Benchmark for C4H6N4O4 (P-1)

Volume: expt.: 9.98 Å³/atom (293 K, diffraction); 8.92 Å³/atom (120 K, diffraction) | calculated: r2SCAN+rVV10 8.54 Å³/atom